{"compound": "bcc Sr", "measured": "Sr (fcc, Fm-3m): band gap 0 eV (a metal, no gap)", "method": "PW91", "theoretical energy band gap [eV]": 0.00}
{"compound": "HfTe2", "space_group": "P-3m1", "system": "sheet, 2 layers", "method": "PBE+D3(BJ)", "avg. NN distance r_NN [Å]": 2.874, "thickness excluding van der Waals radii [Å]": 10.21, "mean interlayer d-spacing [Å]": 6.619}
{"compound": "monoclinic HfSnGeSiO₈", "space_group": "Pm", "method": "PBEsol", "average electron effective mass [m_e]": 0.32}
{"compound": "triclinic Ge₃Si₁₂P", "space_group": "P1", "system": "middle impurity pair", "method": "GFN1-xTB (tight binding)", "pair interaction energy E_int (negative values indicate attraction) [eV]": -0.230}
{"compound": "monoclinic ZrHfGeSi₃N₈", "space_group": "Pm", "method": "PET-MAD-S 1.6 (machine-learned potential)", "enthalpy of formation [eV per atom]": -1.05}
{"compound": "Sr4Bi2O", "space_group": "I4/mmm", "method": "MACE-MPA-0+D3(BJ) (machine-learned potential)", "enthalpy of formation [eV per atom]": -1.59}
{"compound": "orthorhombic Al₄GaP₃As₂", "space_group": "Imm2", "system": "(100) surface, film thickness 4.0 Å", "method": "PBE", "CBM depth below vacuum [eV]": 3.67}
{"compound": "orthorhombic SiC", "space_group": "Pmm2", "system": "N_C defect (next to 4 C), (010)-oriented, in-plane biaxial strain of +2.4%, 1 of 16 sites doped", "method": "GFN1-xTB (tight binding)", "density of electronic states g(E) within roughly 0.4 eV on either side of the Fermi level [states/eV per atom]": 0.234}
{"compound": "monoclinic WSSe", "space_group": "Cm", "system": "nanosheet, 1 layer thick", "method": "optB88-vdW", "CBM depth below vacuum [eV]": 4.02}
{"compound": "hexagonal TaSiC₂", "space_group": "P6₃mc", "system": "(10-10) surface, film thickness 11.1 Å", "method": "PET-OMat-S (machine-learned potential)", "surface energy γ [J/m2]": 1.39}
{"compound": "orthorhombic Co₃FeB₂", "space_group": "Fmm2", "system": "(110) surface, film thickness 3.6 Å", "method": "PBE", "surface energy γ [J/m2]": 2.48}
{"compound": "monoclinic ZnCdMg₂O₄", "space_group": "Cm", "system": "V_Zn× defect (site 1 of 2), supercell size: 32 atoms, reference: pure elements", "method": "r2SCAN", "formation energy E_f [eV]": 5.15}
{"compound": "CoPtO₂ delafossite", "method": "PBE", "cell volume per atom [Å^3/atom]": 10.5}
{"compound": "Cd3Zn2Te5", "space_group": "Imm2", "method": "r2SCAN", "cell volume per atom [Å^3/atom]": 32.4}
{"compound": "perovskite RbMnF3", "space_group": "Pm-3m", "measured": "shear modulus 34.1 GPa (perovskite (cubic), 295 K, Hill average from single-crystal constants, ultrasonic pulse), C11 117.4 GPa (300 K, continuous-wave ultrasonic transmission), C12 42.2 GPa (single crystal, 300 K, sound velocity), C44 30 GPa", "method": "PBEsol", "remark": "not the ground state", "largest on-site spin moment [μ_B]": 4.463, "G_VRH [GPa]": 39.70, "E_Hill [GPa]": 103.2, "elastic tensor component C11 [GPa]": 144.4, "elastic tensor component C12 [GPa]": 56.68, "elastic tensor component C44 [GPa]": 37.14}
{"compound": "rhombohedral GaInN₂", "space_group": "R3m", "system": "(11-20) surface, film thickness 10.2 Å", "method": "PBEsol", "E_vac − E_VBM [eV]": 5.37}
{"compound": "monoclinic W₃Hf₃C₅", "space_group": "Cm", "system": "V_C× defect (site 2 of 3), supercell size: 33 atoms, reference: pure elements", "method": "r2SCAN", "formation energy E_f [eV]": 1.21}
{"compound": "alpha-quartz SiO₂", "space_group": "P3₂21", "measured": "a = 4.916, c = 5.409 Å (diffraction)", "method": "PBEsol", "a-axis length [Å]": 4.950, "lattice constant c [Å]": 5.442}
{"compound": "NbSi3C4", "space_group": "P3m1", "system": "neutral Li interstitial, 32-atom cell", "method": "optB88-vdW", "density of electronic states g(E) within roughly 0.4 eV on either side of the Fermi level [states/eV per atom]": 0.317}
{"compound": "CrAsS4", "system": "sheet", "method": "PBE", "remark": "not the ground state", "theoretical energy band gap [eV]": 0.32}
{"compound": "WVS2Te2", "space_group": "P-6m2", "method": "r²SCAN+rVV10", "enthalpy of formation [eV per atom]": -0.58}
{"compound": "cubic InN", "system": "(110) surface, film thickness 14.1 Å", "method": "PBE+D3", "E_vac − E_VBM [eV]": 5.18}
{"compound": "trigonal Si₂CGe", "space_group": "P3m1", "system": "V_Si× defect (site 2 of 4), 32 atoms per supercell", "method": "optB88-vdW", "density of electronic states g(E) within roughly 0.4 eV on either side of the Fermi level [states/eV per atom]": 0.159}
{"compound": "rhombohedral BiAgS₂", "space_group": "R-3m", "system": "(11-20) surface, film thickness 4.0 Å", "method": "PBEsol", "E_vac − E_VBM [eV]": 4.74}